Simulation summary

tetragonal PbTiO3 (P4mm) | MS2 | volume per atom 12.3 Å³/atom; vs measured: volume = 12.67 Å³/atom (158 K, diffraction)
Cs2PtH3F3 (Fmm2) | GGA-PBEsol | volume per atom 18.8 Å³/atom
TaWRu2 (Pmmm), at 15 GPa | PET-OMat-S (machine-learned potential) | volume per atom 14.8 Å³/atom
L12 Ni3Fe (Pm-3m), +2% biaxial strain in the (001) plane | EAM (force field) | volume per atom 11.2 Å³/atom; vs measured: unstrained Ni3Fe (Pm-3m): volume = 11.14 Å³/atom (diffraction)